MACE-MPA-0 (machine-learned potential) run on In11Nb5 in P4mm finished: volume per atom = 20.8 Å³ per atom
rVV10 run on HgI2 in R-3m finished: volume per atom = 37.0 Å³ per atom [experiment: HgI2 (P42/nmc): volume 39.46 Å³/atom (diffraction)]
PBEsol run on Co6W7 in R-3m, +2.4% (10-10) biaxial strain finished: volume per atom = 13.2 Å³ per atom
MACE-MPA-0+D3(BJ) (machine-learned potential) run on α-cristobalite GeO2, +1.6% (100) biaxial strain finished: volume per atom = 15.3 Å³ per atom [experiment: unstrained GeO2 (P42/mnm): volume 9.20 Å³/atom (diffraction)]
r²SCAN run on WInLaO6 in P312 finished: volume per atom = 14.3 Å³ per atom
SevenNet-l3i5 (machine-learned potential) run on Al4NSb3 in Cm finished: volume per atom = 25.9 Å³ per atom
PBEsol run on Ru2FeAl in Fm-3m, -1.6% biaxial strain in the (110) plane (remark: not the ground state) finished: volume per atom = 12.6 Å³ per atom
AM05 run on Tl2MgP2 in P63/mmc finished: volume per atom = 24.4 Å³ per atom